beryllium cadmium zinc selenide (BeCdZnSe3) in No. 44, -1.2% [010] uniaxial strain by PBEsol → calculated smallest direct gap 1.342 eV
hafnium pentatelluride in No. 63, -1.5% [001] uniaxial strain by B1WC → calculated smallest direct gap 0.292 eV; vs experiment: unstrained HfTe5 (Cmcm): band gap = 0.01 eV (single crystal, 4.2 K, magneto-infrared Landau level spectroscopy)